{"compound": "RbTaSBr4", "space_group": "C2, no. 5", "system": "neutral bromine-on-sulfur antisite defect, 28 atoms/cell", "method": "r2SCAN0", "remark": "doubtful", "calculated largest gap near E_F [eV]": 2.055}
{"compound": "LiSrP", "space_group": "P4/nmm, no. 129", "system": "neutral vacant strontium site, 24 atoms/cell", "method": "HSE", "remark": "doubtful: the moment doesn't fit the electron count, so bands are partly filled on this k-mesh", "calculated largest gap near E_F [eV]": 1.733, "calculated highest occupied to lowest unoccupied eigenvalue gap [eV]": 0.000, "net μ_spin per cell [Bohr magnetons]": 1, "largest local magnetic moment (spin contribution) [Bohr magnetons]": 0.151}
{"compound": "Sn2Si5CGe6", "space_group": "P1", "system": "neutral Sn vacancy, 42-atom cell", "method": "r²SCAN", "calculated largest gap near E_F [eV]": 0.400, "calculated highest occupied to lowest unoccupied eigenvalue gap [eV]": 0.000}
{"compound": "MnCr2GeS6", "space_group": "R3", "system": "neutral H interstitial, 30-atom cell", "method": "HSE12", "remark": "doubtful", "calculated largest gap near E_F [eV]": 0.373}
{"compound": "kesterite Cu2ZnSnSe4", "space_group": "I-4, no. 82", "system": "cadmium-for-copper substitution (site 1 of 2), 25% Cd substitution", "experiment": "undoped Cu2ZnSnSe4 (I-4): band gap 1.0 eV (direct)", "method": "LDA", "calculated largest gap near E_F [eV]": 0.219, "calculated highest occupied to lowest unoccupied eigenvalue gap [eV]": 0.000}
{"compound": "LiScI4", "space_group": "C2/m, no. 12", "system": "sulfur-for-iodine substitution (next to 1 Li and 2 Sc), substituted fraction x = 1/24", "method": "HSE06+D3(BJ)", "calculated largest gap near E_F [eV]": 2.305}
{"compound": "GaNbO4", "space_group": "I4_1md, no. 109", "method": "HSE", "calculated largest gap near E_F [eV]": 3.519, "calculated highest occupied to lowest unoccupied eigenvalue gap [eV]": 3.519}
{"compound": "K2NaSbCl6", "space_group": "R3", "method": "RS-DDH", "calculated largest gap near E_F [eV]": 5.477, "calculated highest occupied to lowest unoccupied eigenvalue gap [eV]": 5.477}
{"compound": "CuC3NH4I", "system": "nanosheet", "method": "HISS", "calculated largest gap near E_F [eV]": 2.263, "calculated highest occupied to lowest unoccupied eigenvalue gap [eV]": 2.263}
{"compound": "Zn4O3S", "space_group": "I-42m, no. 121", "system": "chlorine-for-sulfur substitution, substituted fraction x = 1/4", "method": "HSE", "calculated largest gap near E_F [eV]": 1.972, "calculated highest occupied to lowest unoccupied eigenvalue gap [eV]": 0.000}
{"compound": "InAl5P6", "space_group": "C222, no. 21", "system": "silicon-for-phosphorus substitution (next to 3 Al and 1 In), substituted fraction x = 1/12", "method": "LDA", "calculated largest gap near E_F [eV]": 0.938, "calculated highest occupied to lowest unoccupied eigenvalue gap [eV]": 0.000}
{"compound": "SeS2", "space_group": "P1, no. 1", "system": "gallium-for-selenium substitution (site 1 of 2), substituted fraction x = 1/12", "method": "r2SCAN0", "remark": "doubtful", "calculated largest gap near E_F [eV]": 1.991, "calculated highest occupied to lowest unoccupied eigenvalue gap [eV]": 1.991}
{"compound": "Ba3SrNb2O9", "space_group": "P-3m1, no. 164", "method": "HSEsol", "calculated largest gap near E_F [eV]": 4.562, "calculated highest occupied to lowest unoccupied eigenvalue gap [eV]": 4.562}
{"compound": "spinel GeCu2O4", "space_group": "I41/amd", "experiment": "ordered moment 0.89 μB (for Cu, 2 K, neutron powder diffraction)", "method": "HSE12s", "calculated largest gap near E_F [eV]": 4.327, "calculated highest occupied to lowest unoccupied eigenvalue gap [eV]": 4.327, "largest local magnetic moment (spin contribution) [Bohr magnetons]": 0.802}
{"compound": "CaGd2O4", "space_group": "Fd-3m, no. 227", "method": "GGA-PBEsol", "calculated largest gap near E_F [eV]": 3.276, "calculated highest occupied to lowest unoccupied eigenvalue gap [eV]": 3.276}
{"compound": "MgHg2Zn2S5", "space_group": "R3m, no. 160", "method": "HSE", "calculated largest gap near E_F [eV]": 1.688, "calculated highest occupied to lowest unoccupied eigenvalue gap [eV]": 1.688}
{"compound": "BaNiO3", "space_group": "P6_3mc, no. 186", "system": "titanium-for-barium substitution, substituted fraction x = 1/6", "method": "B3PW91", "calculated largest gap near E_F [eV]": 1.578, "calculated highest occupied to lowest unoccupied eigenvalue gap [eV]": 0.000, "net μ_spin per cell [Bohr magnetons]": 2, "largest local magnetic moment (spin contribution) [Bohr magnetons]": 0.706}
{"compound": "LiZrNiIn", "space_group": "F-43m", "method": "HSE", "calculated largest gap near E_F [eV]": 0.828, "calculated highest occupied to lowest unoccupied eigenvalue gap [eV]": 0.828}
{"compound": "Cu2HgSnSe4", "space_group": "Pmn2_1, no. 31", "system": "bismuth-for-tin substitution, substituted fraction x = 1/4", "experiment": "undoped Cu2HgSnSe4 (stannite, I-42m): band gap 0.17 eV (300 K, direct)", "method": "HSE", "calculated largest gap near E_F [eV]": 0.491, "calculated highest occupied to lowest unoccupied eigenvalue gap [eV]": 0.000}
{"compound": "zinc-blende ZnSe", "space_group": "F-43m, no. 216", "system": "iridium-for-zinc substitution, substituted fraction x = 1/16", "experiment": "undoped ZnSe (zincblende, F-43m): band gap 2.7 eV (298 K)", "method": "r2SCAN0", "calculated largest gap near E_F [eV]": 2.766, "calculated highest occupied to lowest unoccupied eigenvalue gap [eV]": 2.766, "net μ_spin per cell [Bohr magnetons]": 3, "largest local magnetic moment (spin contribution) [Bohr magnetons]": 1.770}
{"compound": "Ga2Te5", "space_group": "I4/m, no. 87", "system": "lead-for-tellurium substitution (4-fold site), substituted fraction x = 1/20", "experiment": "Ga2Te5 (I4/m): smallest direct gap 1.36 eV (film, optical absorption corrected for scattering)", "method": "HSE", "calculated largest gap near E_F [eV]": 1.457, "calculated highest occupied to lowest unoccupied eigenvalue gap [eV]": 1.457}
{"compound": "Ga3Al4P7", "space_group": "Imm2, no. 44", "system": "indium-for-aluminum substitution (site 1 of 2), substituted fraction x = 1/8", "method": "HSE", "calculated largest gap near E_F [eV]": 2.287, "calculated highest occupied to lowest unoccupied eigenvalue gap [eV]": 2.287}
{"compound": "Na2Ti6O13", "space_group": "C2/m, no. 12", "system": "cadmium-for-sodium substitution, substituted fraction x = 1/4", "experiment": "undoped Na2Ti6O13 (C2/m): band gap 3.5 eV (powder)", "method": "SOGGA11", "calculated largest gap near E_F [eV]": 3.229, "calculated highest occupied to lowest unoccupied eigenvalue gap [eV]": 0.000}
{"compound": "Bi4Si3O12", "space_group": "I-43d", "experiment": "optical gap 4.35 eV (single crystal, transmission cut-off wavelength)", "method": "r2SCAN+D4", "calculated largest gap near E_F [eV]": 4.597, "calculated highest occupied to lowest unoccupied eigenvalue gap [eV]": 4.597}
{"compound": "In7GaP4As4", "space_group": "Pmm2, no. 25", "system": "neutral phosphorus-on-arsenic antisite defect (next to 4 In), 32 atoms/cell", "method": "CAM-B3LYP", "calculated largest gap near E_F [eV]": 3.463, "calculated highest occupied to lowest unoccupied eigenvalue gap [eV]": 3.463}
{"compound": "YSc5AlN7", "space_group": "Cm", "system": "C substituting for N (site 2 of 7), 1 in 14", "method": "HSE", "calculated largest gap near E_F [eV]": 0.543, "calculated highest occupied to lowest unoccupied eigenvalue gap [eV]": 0.543, "net μ_spin per cell [Bohr magnetons]": 1, "largest local magnetic moment (spin contribution) [Bohr magnetons]": 0.488}
{"compound": "HfZr3S6Se2", "space_group": "P2/m, no. 10", "method": "GGA-PBEsol", "calculated largest gap near E_F [eV]": 0.490, "calculated highest occupied to lowest unoccupied eigenvalue gap [eV]": 0.490}
{"compound": "GeSi5", "space_group": "Pmm2, no. 25", "system": "boron-for-silicon substitution (site 3 of 7), 5% B substitution", "method": "GFN1-xTB (tight binding)", "calculated largest gap near E_F [eV]": 0.217, "calculated highest occupied to lowest unoccupied eigenvalue gap [eV]": 0.000}
{"compound": "CsAlH2", "space_group": "Cmcm, no. 63", "system": "neutral vacant hydrogen site, 64 atoms/cell", "method": "DD-r2SCANH", "calculated largest gap near E_F [eV]": 1.963, "calculated highest occupied to lowest unoccupied eigenvalue gap [eV]": 1.963, "net μ_spin per cell [Bohr magnetons]": 1, "largest local magnetic moment (spin contribution) [Bohr magnetons]": 0.133}
{"compound": "Si9C", "space_group": "I-4, no. 82", "method": "DD-r2SCANH", "calculated largest gap near E_F [eV]": 1.304, "calculated highest occupied to lowest unoccupied eigenvalue gap [eV]": 1.304}
{"compound": "Cd8SSeTe6", "space_group": "R3m, no. 160", "system": "neutral sulfur-on-tellurium antisite defect (site 4 of 6), 48 atoms/cell", "method": "HSE", "calculated largest gap near E_F [eV]": 1.077, "calculated highest occupied to lowest unoccupied eigenvalue gap [eV]": 1.077}
{"compound": "ordered Sc0.625Al0.375N", "space_group": "P2/m, no. 10", "method": "GGA-PBEsol", "calculated largest gap near E_F [eV]": 0.303, "calculated highest occupied to lowest unoccupied eigenvalue gap [eV]": 0.303}